compound, symmetry, system, theory, result, experiment
GaAlP2, No. 115, "Mg-on-Ga substitution, substituted fraction x = 1/8", DFT-PBEsol, unit-cell edge length a 3.872 Å; lattice constant c 5.470 Å; mean dopant-site bond length (CN = 4) 2.484 Å; relative change in mean atomic volume 1.080 %, -
cubic mercury(II) telluride, No. 216, -, DFT-PBEsol, unit-cell edge length a 6.510 Å; calculated density 7.900 g/cm^3; average nearest-neighbor distance 2.819 Å; mean nearest-neighbour (NN) distance of mercury for a coordination number of 4 2.819 Å, "a = 6.447 Å (diffraction), density = 8.079 g/cm³ (single crystal, 290 K)"
ZrSnSe4, No. 164, "Ti-on-Sn substitution, substituted fraction x = 1/4", r2SCAN+D3(BJ), unit-cell edge length a 3.783 Å; lattice constant c 12.31 Å; mean dopant-site bond length (CN = 6) 2.604 Å; relative change in mean atomic volume -1.782 %, -
Ga2TeSe, No. 160, "P-on-Se substitution, 1 in every 7, with -0.5% equibiaxial strain parallel to (0001) in the ordered crystal's frame", PBE+D3(BJ), unit-cell edge length a 3.919 Å; lattice constant c 23.83 Å; mean dopant-site bond length (CN = 3) 2.372 Å; relative change in mean atomic volume -2.247 %, -
lithium manganese(II) phosphate, No. 82, -, DFT-PBEsol, unit-cell edge length a 4.835 Å; lattice constant c 7.451 Å; calculated density 2.991 g/cm^3; average nearest-neighbor distance 1.686 Å; minimum interatomic distance 1.553 Å, "LiMnPO4 (lithiophilite, olivine type, Pnma): density = 3.44 g/cm³ (calculated from X-ray cell)"
TiMoCN, No. 156, "Si-on-C substitution (site 2 of 2), substituted fraction x = 1/8", DFT-r2SCAN, unit-cell edge length a 2.956 Å; lattice constant c 11.20 Å; mean dopant-site bond length (CN = 6) 2.386 Å; relative change in mean atomic volume 3.604 %, -
Mo2SBr2, No. 63, -, r2SCAN+rVV10, unit-cell edge length a 17.41 Å; lattice parameter b 6.620 Å; lattice constant c 11.97 Å, "a = 17.27, b = 6.58, c = 11.9 Å (single crystal, 297 K, single-crystal X-ray diffraction, on the paper's own axes)"
La2AgCuSi2, P-6m2, -, DFT-PBEsol, unit-cell edge length a 4.249 Å; lattice constant c 8.376 Å, -
cesium trichlorogermanate, No. 160, -, DFT-PBEsol, unit-cell edge length a 7.480 Å; lattice constant c 9.220 Å; calculated density 3.478 g/cm^3; average nearest-neighbor distance 2.684 Å; mean nearest-neighbour (NN) distance of germanium for a coordination number of 3 2.419 Å, CsGeCl3 (hexagonal): density = 3.15 g/cm³ (298 K)
Fe3CoNi2, No. 47, "Zn-on-Ni substitution, substituted fraction x = 1/12", DFT-PBE, unit-cell edge length a 2.522 Å; lattice parameter b 3.564 Å; lattice constant c 7.606 Å; mean dopant-site bond length (CN = 12) 2.558 Å; relative change in mean atomic volume 0.467 %, -
Mo3GeSi5, No. 42, "Sb-on-Si substitution (next to 3 Ge, 5 Mo and 2 Si), substituted fraction x = 1/15", DFT-r2SCAN, unit-cell edge length a 4.602 Å; lattice parameter b 13.80 Å; lattice constant c 7.944 Å; mean dopant-site bond length (CN = 10) 2.714 Å; relative change in mean atomic volume 2.784 %, -
Ge5Si7, No. 8, -, DFT-PBE, unit-cell edge length a 20.52 Å; lattice parameter b 3.955 Å; lattice constant c 6.840 Å, -
GeSb2Se4, R3m, "Ti substituting for Sb (site 1 of 2), 12.5% Ti", rev-vdW-DF2, unit-cell edge length a 3.997 Å; lattice constant c 38.91 Å; mean dopant-site bond length (CN = 6) 2.641 Å; relative change in mean atomic volume -1.303 %, -
InGa2PAs2, No. 156, -, DFT-PBE, unit-cell edge length a 4.108 Å; lattice constant c 10.12 Å, -
Sn3Ge5, No. 146, -, DFT-PBE, unit-cell edge length a 10.38 Å; lattice constant c 6.522 Å, -
GeSb2Se2Te2, No. 160, -, rev-vdW-DF2, unit-cell edge length a 4.169 Å; lattice constant c 38.62 Å; calculated density 6.251 g/cm^3; average nearest-neighbor distance 2.904 Å; mean layer spacing 12.87 Å, -
SrCu2Sb2, No. 129, -, DFT-PBE, unit-cell edge length a 4.594 Å; lattice constant c 10.89 Å, "a = 4.516, c = 10.901 Å (CaBe2Ge2-type tetragonal, 300 K, powder XRD)"
TiAu4, I4/m, "V substituting for Ti, 16.7% V", DFT-PBEsol, unit-cell edge length a 6.481 Å; lattice constant c 3.977 Å; mean dopant-site bond length (CN = 12) 2.856 Å; relative change in mean atomic volume -0.122 %, -
GaAlNAs, No. 156, -, DFT-PBE, unit-cell edge length a 3.605 Å; lattice constant c 12.01 Å, -
GaAl2P3, No. 1, "In-on-Al substitution (site 2 of 4), substituted fraction x = 1/8", DFT-PBE, unit-cell edge length a 3.911 Å; lattice parameter b 6.430 Å; lattice constant c 10.34 Å; mean dopant-site bond length (CN = 4) 2.529 Å; relative change in mean atomic volume 1.977 %, -
NiAs-type SnCu, No. 194, -, DFT-PBE, unit-cell edge length a 4.198 Å; lattice constant c 5.067 Å; calculated density 7.826 g/cm^3; average nearest-neighbor distance 2.634 Å; mean nearest-neighbour (NN) distance of copper for a coordination number of 8 2.685 Å, "a = 4.19, c = 5.086 Å (NiAs type)"
TiSSe, No. 156, -, PBE+D3(BJ), unit-cell edge length a 3.421 Å; lattice constant c 17.12 Å; calculated density 4.562 g/cm^3; average nearest-neighbor distance 2.451 Å; mean layer spacing 5.707 Å, -
MnCdPI, No. 156, -, DFT-PBE, unit-cell edge length a 3.904 Å; lattice constant c 7.183 Å; calculated density 5.697 g/cm^3; average nearest-neighbor distance 2.679 Å; minimum interatomic distance 2.425 Å, -
Bi2O2Se, I4/mmm, "Pb substituting for Bi, 10% Pb", DFT-PBEsol, unit-cell edge length a 3.874 Å; lattice constant c 12.21 Å; mean dopant-site bond length (CN = 4) 2.429 Å; relative change in mean atomic volume 0.524 %, -
Ga2NAs, No. 156, -, DFT-PBEsol, unit-cell edge length a 3.586 Å; lattice constant c 11.90 Å; calculated density 5.720 g/cm^3; average nearest-neighbor distance 2.114 Å; minimum interatomic distance 1.947 Å, -
InF3, R-3c, "Cd substituting for In, 1 in 8", DFT-PBE, unit-cell edge length a 5.533 Å; lattice constant c 14.69 Å; mean dopant-site bond length (CN = 6) 2.184 Å; relative change in mean atomic volume 0.045 %, -
HfTa2C3, No. 164, "N-on-C substitution (next to 3 Hf and 3 Ta), substituted fraction x = 1/12", DFT-PBEsol, unit-cell edge length a 3.175 Å; lattice constant c 7.756 Å; mean dopant-site bond length (CN = 6) 2.274 Å; relative change in mean atomic volume -0.406 %, -
WRuO4, No. 65, "-2% biaxial strain in the (010) plane, {110} in the parent tetragonal cell", DFT-PBE, unit-cell edge length a 6.681 Å; lattice parameter b 6.961 Å; lattice constant c 2.774 Å, -
Sn7Si, No. 215, "Sb-on-Si substitution, substituted fraction x = 1/4", DFT-PBEsol, unit-cell edge length a 6.439 Å; mean dopant-site bond length (CN = 4) 2.896 Å; relative change in mean atomic volume 2.305 %, -
MoSi3C4, Cm, -, DFT-PBE, unit-cell edge length a 20.83 Å; lattice parameter b 3.151 Å; lattice constant c 5.524 Å, -
TaMoN2, No. 164, -, DFT-PBE, unit-cell edge length a 2.894 Å; lattice constant c 5.786 Å; calculated density 12.07 g/cm^3; average nearest-neighbor distance 2.207 Å; minimum interatomic distance 2.205 Å, -
TiMoS3Se, No. 156, -, PBE+D3(BJ), unit-cell edge length a 3.255 Å; lattice constant c 11.94 Å, -